## CuLaAs2 [R-3m]
TM results
density of states within about 0.2 eV of the Fermi level: 0.492 states/eV per atom

## Cd2ZnMgS2Se2 [Pm]
r²SCAN results
density: 4.491 g/cm³
mean distance to the nearest neighbour: 2.467 Å
lattice constant a: 7.139 Å
lattice constant b: 4.110 Å
lattice constant c: 7.173 Å
β of the conventional cell: 109.5 °

## ilmenite-type zinc metasilicate [R-3], -1.5% uniaxial strain along [1-100]
HSE results
calculated smallest direct gap: 6.159 eV
energy relative to the unstrained cell: 2.272 meV/atom
uniaxial stress, positive in tension: -5.368 GPa

## silver tetrathiotungstate [I-42m]
rVV10 results
volume: 24.7 Å³/atom

## ZnAu2GeTe4 [I-42m]
r²SCAN results
volume: 30.1 Å³/atom

## BeZnS2 [Pmn21]
SG4 results
transverse speed of sound in a polycrystal: 3.625 km/s
elastic Debye temperature: 472.5 K

## hafnium germanate [Cmmm], +2% biaxial strain in the (001) plane
rMS-RPBEl results
energy relative to the unstrained cell: 7.729 meV/atom
mean in-plane stress, positive in tension: 6.177 GPa

## Ga2MgSe2STe [P1]
GGA-PBEsol results
static dielectric constant: 10.2

## chalcopyrite lithium aluminum ditelluride
SCAN results
volume: 30.0 Å³/atom

## Ba2SrSc [F-43m]
MACE-MPA-0 (machine-learned potential) results
volume: 47.2 Å³/atom

## Al2Ga3Y [P-3m1]
r²SCAN results
resistivity times mean free path, ρλ (along c): 31.69 10⁻¹⁶ Ω m²

## NiPdCaP2 [I-4m2], +3.6% uniaxial strain along [001]
r²SCAN results
lattice constant a: 3.979 Å
lattice constant c: 9.874 Å
density: 5.675 g/cm³
mean distance to the nearest neighbour: 2.474 Å
shortest distance from P to its first shell of neighbours: 2.274 Å
longest distance from P to its first shell of neighbours: 2.394 Å

## ZrVN [P3m1]
HSE results
elastic Debye temperature: 510.9 K

## Pd3Ti2 [C2/m]
SG4 results
volume: 14.9 Å³/atom
measured: Pd3Ti2 (Cmcm): volume = 15.33 Å³/atom (diffraction)

## Zn2HgMg2Se5 [I-4m2], at 2 GPa
r²SCAN+D4+SOC results
calculated band gap: 1.46 eV

## Co2P2O7 [C2/m]
r²SCAN+rVV10 results
magnetic moment: 0.55 μB/atom